Formula  Space group  Functional  Remark  Result  experimental value
NiPd4  P-3m1  r2SCAN  -  largest site-resolved magnetic moment 1.15 Bohr magnetons; saturation magnetic polarisation Js 0.38 T; absolute value of the spin polarization at EF 58 %; energy of the lowest non-ferromagnetic order relative to the ferromagnetic state 22 meV per magnetic atom  -
Ti2Co3CuGa2  P42/mcm, no. 132  r2SCAN  -  largest site-resolved magnetic moment 1.26 Bohr magnetons; saturation magnetic polarisation Js 0.36 T; absolute value of the spin polarization at EF 30 %; energy of the lowest non-ferromagnetic order relative to the ferromagnetic state 8.2 meV per magnetic atom  -
CoVWN4  P4122, no. 91  r2SCAN  -  largest site-resolved magnetic moment 1.05 Bohr magnetons; saturation magnetic polarisation Js 0.32 T; absolute value of the spin polarization at EF 100 %; energy of the lowest non-ferromagnetic order relative to the ferromagnetic state 8 meV per magnetic atom  -
L12 Ni3Pd  -  PBEsol  -  largest site-resolved magnetic moment 0.71 Bohr magnetons; saturation magnetic polarisation Js 0.59 T; absolute value of the spin polarization at EF 81 %; energy of the lowest non-ferromagnetic order relative to the ferromagnetic state 57 meV per magnetic atom  Ni0.75Pd0.25 (alloy, Fm-3m): saturation moment per atom = 0.59 μB
Gd2NbO5  P4mm  r2SCAN  -  largest site-resolved magnetic moment 6.88 Bohr magnetons; saturation magnetic polarisation Js 0.00 T; absolute value of the spin polarization at EF 0.00 %; energy of the lowest non-ferromagnetic order relative to the ferromagnetic state -16 meV per magnetic atom  -
BiV2O5  P21/c, no. 14  r2SCAN+U  -  largest site-resolved magnetic moment 1.44 Bohr magnetons; saturation magnetic polarisation Js 0.00 T; energy of the lowest non-ferromagnetic order relative to the ferromagnetic state -14 meV per magnetic atom  -
Ta2MnB4  Immm  r2SCAN  -  largest site-resolved magnetic moment 3.16 Bohr magnetons; saturation magnetic polarisation Js 0.00 T; absolute value of the spin polarization at EF 0.00 %; energy of the lowest non-ferromagnetic order relative to the ferromagnetic state -20 meV per magnetic atom  -
LaMnNiSi2  P4/nmm, no. 129  r2SCAN  -  largest site-resolved magnetic moment 3.60 Bohr magnetons; saturation magnetic polarisation Js 0.00 T; absolute value of the spin polarization at EF 0.00 %; energy of the lowest non-ferromagnetic order relative to the ferromagnetic state -198 meV per magnetic atom  -
Li2V2P6O18·14H2O  P1, no. 1  r2SCAN+U  the magnetic order is undecided  largest site-resolved magnetic moment 2.29 Bohr magnetons; saturation magnetic polarisation Js 0.11 T; energy of the lowest non-ferromagnetic order relative to the ferromagnetic state 0.0 meV per magnetic atom  -
RuNbO5  P21/c, no. 14  r2SCAN+rVV10  -  largest site-resolved magnetic moment 1.04 Bohr magnetons; saturation magnetic polarisation Js 0.00 T  -
Gd2MgO4  P-3m1, no. 164  r2SCAN  -  largest site-resolved magnetic moment 6.83 Bohr magnetons; saturation magnetic polarisation Js 0.00 T; energy of the lowest non-ferromagnetic order relative to the ferromagnetic state -5 meV per magnetic atom  -
ZnFeSe2  P-1, no. 2  r2SCAN+rVV10  -  largest site-resolved magnetic moment 3.22 Bohr magnetons; saturation magnetic polarisation Js 0.00 T; energy of the lowest non-ferromagnetic order relative to the ferromagnetic state -184.1 meV per magnetic atom  -
LaSc3Si3  P21/c, no. 14  r2SCAN  the magnetic order is undecided  largest site-resolved magnetic moment 0.23 Bohr magnetons; saturation magnetic polarisation Js 0.04 T; absolute value of the spin polarization at EF 16 %; energy of the lowest non-ferromagnetic order relative to the ferromagnetic state 1 meV per magnetic atom  -
Ni3GeS5  P212121, no. 19  r2SCAN+rVV10  -  largest site-resolved magnetic moment 0.99 Bohr magnetons; saturation magnetic polarisation Js 0.00 T; energy of the lowest non-ferromagnetic order relative to the ferromagnetic state -28 meV per magnetic atom  -
Nb4Cr3Cu3  P-3m1, no. 164  r2SCAN  -  largest site-resolved magnetic moment 2.95 Bohr magnetons; saturation magnetic polarisation Js 0.00 T; absolute value of the spin polarization at EF 0.00 %  -
Ge3MoO6  C2221, no. 20  r2SCAN+U  the magnetic order is undecided  largest site-resolved magnetic moment 1.10 Bohr magnetons; saturation magnetic polarisation Js 0.16 T; energy of the lowest non-ferromagnetic order relative to the ferromagnetic state 0.0 meV per magnetic atom  -
V3Te2Se  Pmma  r2SCAN+rVV10  -  largest site-resolved magnetic moment 2.50 Bohr magnetons; saturation magnetic polarisation Js 0.00 T; energy of the lowest non-ferromagnetic order relative to the ferromagnetic state -195 meV per magnetic atom  -
YNbCo  P-62m, no. 189  r2SCAN  -  largest site-resolved magnetic moment 0.92 Bohr magnetons; saturation magnetic polarisation Js 0.03 T; absolute value of the spin polarization at EF 13 %  -
TiTa2AgZnSn2Ge  P4/nmm  r2SCAN  -  largest site-resolved magnetic moment 0.36 Bohr magnetons; saturation magnetic polarisation Js 0.00 T; absolute value of the spin polarization at EF 0.00 %; energy of the lowest non-ferromagnetic order relative to the ferromagnetic state -5 meV per magnetic atom  -
Co3RhBi4  P-3m1  r2SCAN  -  largest site-resolved magnetic moment 1.68 Bohr magnetons; saturation magnetic polarisation Js 0.34 T; absolute value of the spin polarization at EF 11 %; energy of the lowest non-ferromagnetic order relative to the ferromagnetic state 18 meV per magnetic atom  -
K4InTi4SbTe8  P3m1, no. 156  PBEsol  the magnetic order is undecided  largest site-resolved magnetic moment 0.87 Bohr magnetons; saturation magnetic polarisation Js 0.09 T; absolute value of the spin polarization at EF 56 %; energy of the lowest non-ferromagnetic order relative to the ferromagnetic state 0.0 meV per magnetic atom  -
Cu4PdO5  P42/m, no. 84  HSE06  -  largest site-resolved magnetic moment 0.71 Bohr magnetons; saturation magnetic polarisation Js 0.00 T; energy of the lowest non-ferromagnetic order relative to the ferromagnetic state -14 meV per magnetic atom  -
Zr3Fe2CoO  Fd-3m, no. 227  r2SCAN  -  largest site-resolved magnetic moment 2.79 Bohr magnetons; saturation magnetic polarisation Js 0.64 T; absolute value of the spin polarization at EF 22 %; energy of the lowest non-ferromagnetic order relative to the ferromagnetic state 150 meV per magnetic atom  -
FeCoRhSbAs4  Cc, no. 9  r2SCAN+rVV10  -  largest site-resolved magnetic moment 1.61 Bohr magnetons; saturation magnetic polarisation Js 0.00 T; absolute value of the spin polarization at EF 0.00 %  -